{"compound": "trigonal AlB5N6", "space_group": "P31m, #157", "method": "GFN1-xTB (tight binding)", "volume [Å³/atom]": 6.7}
{"compound": "delta-MoN", "space_group": "P63mc", "system": "+2% biaxial strain in the (0001) plane", "method": "PET-OMat-S (machine-learned potential)", "volume [Å³/atom]": 10.4, "measured": "unstrained MoN (P63mc): volume = 10.01 Å³/atom (diffraction)"}
{"compound": "wurtzite ZnO", "space_group": "P63mc", "system": "+0.75% biaxial strain in the (0001) plane", "method": "DFT (PBE)", "volume [Å³/atom]": 12.5, "measured": "unstrained ZnO (P63mc): volume = 11.90 Å³/atom (298 K, diffraction)"}
{"compound": "tetragonal Co3Mn", "space_group": "P4/mmm, #123", "system": "-1% biaxial strain in the (001) plane", "method": "MACE-MPA-0 (machine-learned potential)", "volume [Å³/atom]": 11.4}
{"compound": "trigonal AlBAs2", "space_group": "P-3m1, #164", "method": "PBE+D3(BJ)", "volume [Å³/atom]": 17.4}
{"compound": "orthorhombic InSc6YN8", "space_group": "Pmm2, #25", "system": "+0.75% biaxial strain in the (001) plane", "method": "DFT (PBE)", "volume [Å³/atom]": 12.3}
{"compound": "NbS2Cl2", "space_group": "C2/m", "method": "PBE+D3(BJ)", "volume [Å³/atom]": 21.2, "measured": "volume = 21.90 Å³/atom (diffraction)"}
{"compound": "K2NiF4-type ZrSr2O4", "system": "+2.4% biaxial strain in the (001) plane", "method": "RPBE", "volume [Å³/atom]": 16.8}
{"compound": "orthorhombic Cd2Mn2N", "space_group": "Cmmm, #65", "method": "DFT (PBEsol)", "volume [Å³/atom]": 14.4}
{"compound": "Ti3GeO8", "space_group": "Cm", "system": "-3% biaxial strain in the (100) plane", "method": "PET-OMat-S+D3(BJ) (machine-learned potential)", "volume [Å³/atom]": 11.2}
{"compound": "InBNP", "space_group": "R3m", "method": "PBE+D3(BJ)", "volume [Å³/atom]": 13.8}
{"compound": "tetragonal In2ScYN4", "space_group": "P4/mmm, #123", "method": "PET-OMAD-S (machine-learned potential)", "volume [Å³/atom]": 12.7}
{"compound": "hexagonal Sn2AgAuLi2", "space_group": "P-6m2, #187", "system": "-2% biaxial strain in the (0001) plane", "method": "DFT (LDA)", "volume [Å³/atom]": 17.8}
{"compound": "Cs2S3", "space_group": "Cmc21", "system": "+2% biaxial strain in the (010) plane", "method": "DFT (PBEsol)", "volume [Å³/atom]": 33.5, "measured": "unstrained Cs2S3 (Cmc21): volume = 34.21 Å³/atom (diffraction)"}
{"compound": "orthorhombic Al8YCa", "space_group": "Cmmm, #65", "system": "+2.4% uniaxial strain along [010]", "method": "DFT (PBE)", "volume [Å³/atom]": 20.6}
{"compound": "B2 GaRu", "method": "DFT (PBE)", "volume [Å³/atom]": 13.9, "measured": "volume = 13.64 Å³/atom (diffraction)"}
{"compound": "GaAlO3", "space_group": "Cm", "method": "DFT (PBE)", "volume [Å³/atom]": 10.3}
{"compound": "hexagonal MgCsCl3", "system": "-2.4% biaxial strain in the (0001) plane", "method": "SevenNet-l3i5 (machine-learned potential)", "volume [Å³/atom]": 28.7}
{"compound": "tetragonal ordered Sr0.5Ca0.5CuO2", "space_group": "I4/mmm, #139", "system": "-1% biaxial strain in the (001) plane", "method": "PW91", "volume [Å³/atom]": 12.7}
{"compound": "Sn3SiGe4", "space_group": "Amm2", "system": "+1.6% uniaxial strain along [001]", "method": "GFN1-xTB (tight binding)", "volume [Å³/atom]": 26.1}
{"compound": "Ba2LaCu2TlO7", "space_group": "Pmm2", "method": "DFT (r2SCAN)", "volume [Å³/atom]": 14.9}
{"compound": "cubic ZnTe", "space_group": "F-43m, #216", "system": "+3% uniaxial strain along [110]", "method": "PBE+D3(BJ)", "volume [Å³/atom]": 28.5, "measured": "unstrained ZnTe (F-43m): volume = 28.22 Å³/atom (diffraction)"}
{"compound": "cubic ordered Sr0.5Ca0.5", "space_group": "Pm-3m, #221", "method": "PET-OMat-S (machine-learned potential)", "volume [Å³/atom]": 47.6}
{"compound": "tetragonal Sn2HgPb2Te5", "space_group": "P4mm, #99", "method": "DFT (PBEsol)", "volume [Å³/atom]": 30.4}
{"compound": "monoclinic ordered Cd0.75Hg0.25Te", "space_group": "Pm, #6", "system": "+3% uniaxial strain along [010]", "method": "Stillinger-Weber (force field)", "volume [Å³/atom]": 34.3}
{"compound": "WMo2Si6", "space_group": "C222", "system": "-4.5% biaxial strain in the (001) plane", "method": "PET-MAD-S 1.6 (machine-learned potential)", "volume [Å³/atom]": 12.4}
{"compound": "trigonal ordered MoS1.5Te0.5", "space_group": "P3m1, #156", "method": "DFT (LDA)", "volume [Å³/atom]": 18.6}
{"compound": "tetragonal In4AgNi", "space_group": "I422, #97", "method": "DFT (PBE)", "volume [Å³/atom]": 21.0}
{"compound": "orthorhombic ordered In0.75Al0.25Sb0.75As0.25", "space_group": "Pmmm, #47", "method": "SevenNet-0 (machine-learned potential)", "volume [Å³/atom]": 26.5}
{"compound": "ZrPtSe4", "space_group": "P2/m", "system": "at 8 GPa", "method": "r2SCAN+D3(BJ)", "volume [Å³/atom]": 20.2}
{"compound": "NaLiS2", "space_group": "P63/mmc", "system": "+1.5% biaxial strain in the (0001) plane", "method": "revTPSS", "volume [Å³/atom]": 20.1}
{"compound": "AuCu6", "space_group": "R-3m", "method": "PET-OMat-S (machine-learned potential)", "volume [Å³/atom]": 13.0}